1. Li2SrSe2 (P-3m1, #164), (11-20) face, 6.4 Å thick: r²SCAN calculated band-gap energy 2.8 eV
2. Hf2TiMoN2 (Amm2, #38), (010) face, 3.7 Å thick: GGA-PBEsol calculated band-gap energy 0.0 eV
3. Zr4CrZn3 (P4/mmm, #123), (110) face, 6.9 Å thick: r²SCAN calculated band-gap energy 0.0 eV
4. Ti2FeAl3 (P6_3/mmc, #194), (10-10) face, 13.1 Å thick: HSE calculated band-gap energy 0.0 eV
5. MgAg2GeS4 (I-4, #82), (100) face, 8.5 Å thick: HSE calculated band-gap energy 2.4 eV
6. Ru4FeGa5 (P4/mmm, #123), (101) face, 11.7 Å thick: HSE03 calculated band-gap energy 0.0 eV
7. HfRhCuZn (F-43m, #216): GGA-PBEsol calculated band-gap energy 0.0 eV
8. FeCuPd8Pt (Cm, #8): GGA-PBEsol calculated band-gap energy 0.0 eV
9. ordered Cd0.5Zn0.5O (Pna2_1, #33), (010) face, 13.7 Å thick: r2SCAN+D3(BJ)-ATM calculated band-gap energy 0.9 eV
10. LaVO4 (P4/nbm, #125), (100) face, 8.6 Å thick: HSE calculated band-gap energy 4.5 eV [lab value: LaVO4 (P21/c): optical gap 3.4 eV (roughly, from a Tauc plot that assumes an indirect gap, at room temperature, by diffuse reflectance, on a polycrystal)]
11. In6HgTe4 (P-1, #2), (110) face, 12.1 Å thick: HSE calculated band-gap energy 0.0 eV
12. NbAu2Zn3 (P4/mmm, #123), (101) face, 11.1 Å thick: r2SCAN+SOC calculated band-gap energy 0.0 eV
13. ordered Ba0.75Ca0.25Te0.75Se0.25 (Amm2, #38): M06 calculated band-gap energy 3.0 eV
14. ScMnCo2C (P4/mmm, #123): HSE calculated band-gap energy 0.0 eV
15. Rb2MgClBr3 (Immm, #71), (100) face, 7.5 Å thick: r²SCAN calculated band-gap energy 4.1 eV
16. BaFeP (P4/nmm, #129): BEEF-vdW calculated band-gap energy 0.0 eV
17. ScTlGeBr6 (P312, #149): GGA-PBEsol calculated band-gap energy 2.5 eV
18. Sr4ZnIn3 (P4/mmm, #123), (110) face, 8.3 Å thick: DFT-LDA calculated band-gap energy 0.0 eV
19. KGaSe2 (C2/c, #15): HISS calculated band-gap energy 3.8 eV
20. YAsO (Imm2, #44), (100) face, 9.8 Å thick: r²SCAN calculated band-gap energy 0.0 eV
21. K3Ag3As2 (R-3m, #166): DFT-LDA calculated band-gap energy 0.9 eV
22. Na2Li2PbSb2 (R-3m, #166): HSE calculated band-gap energy 1.1 eV
23. hashemite (BaCrO4), (100) face, 4.5 Å thick: HSE calculated band-gap energy 4.6 eV [lab value: bulk BaCrO4 (Pnma): band gap 2.6 eV]
24. Y2IrNi (P2_1/m, #11), (010) face, 4.1 Å thick: HSE calculated band-gap energy 0.0 eV
25. Nb4Sn3 (I4/mmm, #139), (101) face, 7.0 Å thick: HISS calculated band-gap energy 0.0 eV
26. Sr3As2 (Immm, #71), (100) face, 9.1 Å thick: HISS+SOC (remark: doubtful: so small a gap may close between the k-points) calculated band-gap energy 0.1 eV
27. SrMgAgZn (R3m, #160), (11-20) face, 7.0 Å thick: r²SCAN calculated band-gap energy 0.0 eV
28. Tl2RuCl2Br4 (C2/m), (001) surface, 5.8 Å film: PBEsol+DMFT calculated band-gap energy 0.0 eV
29. Y4ScS4 (I4/m, #87), (110) face, 11.9 Å thick: GGA-PBEsol calculated band-gap energy 0.0 eV
30. RuAgCu2 (P3m1): r²SCAN calculated band-gap energy 0.0 eV
31. NbRh (P4/mmm, #123): HSE12s+SOC calculated band-gap energy 0.0 eV [lab value: band gap 0 eV (L1_0, a metal, no gap)]
32. CdSnZn2Te4 (C2/m, #12), (100) face, 20.5 Å thick: HSE calculated band-gap energy 0.0 eV